Formula, Space group, System, Method, Remark, Result, experiment
B32O27S14, P1, -, r²SCAN+rVV10, -, bulk modulus 56 GPa, -
LaAuI, P-3m1, -, vdW-DF-cx, -, density 7.58 g/cm³; energy above competing phases 74 meV/atom; states at Fermi level 0.26 per eV per atom, -
CaSi2CN2, Cc, -, r²SCAN, -, shear modulus 80 GPa; Young's modulus 209 GPa, -
TbPd4Cd3, Im-3m, -, r²SCAN, 4f moments left out, net magnetic moment 0.00 μB/atom, -
Pr5Si3O12N, P6_3/m, -, HSE, 4f levels left out, theoretical least direct gap 3.34 eV, -
LiHg, Fd-3m, -, r²SCAN, -, volume 18.5 Å³/atom, LiHg (Pm-3m): volume = 17.76 Å³/atom (diffraction)
Na3ScIr2O9, C2/c, -, r²SCAN, -, formation energy -1.64 eV/atom, -
W3Si6C6N14, P-62m, no spin, r²SCAN+rVV10, -, density 5.76 g/cm³; cohesive energy 6.55 eV/atom, -
Ti5Sn, P-62m, -, r²SCAN, -, net magnetic moment 0.07 μB/atom, -
AgNiCl3, R3c, -, r²SCAN, -, net magnetic moment 0.00 μB/atom, -
Li2MnTe2, P-42m, -, r²SCAN, -, largest atomic moment 4.33 μB; magnetisation 0.00 T; lead of parallel spins over the best other order -79.5 meV per magnetic atom, -
NaLi3TiSe4, P-43m, -, HSEsol, -, theoretical band gap 3.16 eV, -
BaSbS2I, C2/c, -, GGA-PBE, -, formation energy -1.12 eV/atom, -
GeWO4, I41/a, -, HSE, -, theoretical band gap 1.41 eV, -
NaV2O4, C2/m, -, GGA-PBE, -, volume 11.8 Å³/atom, "NaV2O4 (C2/c): volume = 11.58 Å³/atom (293 K, diffraction)"
L21 Co2CrAl, -, -, r²SCAN, -, density 7.19 g/cm³; energy above competing phases 74 meV/atom; cohesive energy 4.33 eV/atom; states at Fermi level 0.53 per eV per atom, -